DFT results

In the lab, Fe2WO6 (Pbcn) shows a volume of 10.59 Å³/atom (diffraction). We ran r²SCAN+U on Fe2WO6 in R3m and found that its volume is 13.8 Å³/atom.
When orthorhombic Sr2LaScO5 in Ccce (no spin) is calculated with r2SCAN meta-GGA, the volume is 16.3 Å³/atom.
When Pd3AgGe in I4/mmm is calculated with r2SCAN meta-GGA, the volume is 15.9 Å³/atom.
When monoclinic Bi2ZnTiO6 in C2/m is calculated with r²SCAN+D4, the volume is 15.8 Å³/atom.
When triclinic Ag2CdGeO4 in P-1 is calculated with r2SCAN meta-GGA, the volume is 13.3 Å³/atom.
We ran HSE06 hybrid DFT on orthorhombic Na2HfS3 in Fddd and found that its volume is 20.7 Å³/atom.
When trigonal Ti2SnO6 in P-31m is calculated with r²SCAN+rVV10, the volume is 10.7 Å³/atom.
We ran r2SCAN meta-GGA on BaIn2RuO6 in R3 and found that its volume is 13.3 Å³/atom.
When Ni3As2 in P-6m2 is calculated with r²SCAN+rVV10, the volume is 13.1 Å³/atom.
When Ca3Si2As2S10 in P212121 (no spin) is calculated with r2SCAN meta-GGA, the volume is 25.2 Å³/atom.
We ran r2SCAN meta-GGA on trigonal Pt2Rh3O7 in P3 and found that its volume is 11.2 Å³/atom.
We ran r²SCAN+rVV10 on monoclinic CoGe2Se6 in C2/m and found that its volume is 23.9 Å³/atom.
When CuAuTa2Se5 in Cmcm is calculated with r²SCAN+rVV10, the volume is 23.2 Å³/atom.
When monoclinic In2MoO5 in C2/c is calculated with HSE06 hybrid DFT, the volume is 12.6 Å³/atom.
When cubic VMn3C in Pm-3m is calculated with r2SCAN meta-GGA, the volume is 12.4 Å³/atom.
When Ti2Fe3Co4Si3 in P-3m1 is calculated with r2SCAN meta-GGA, the volume is 11.3 Å³/atom.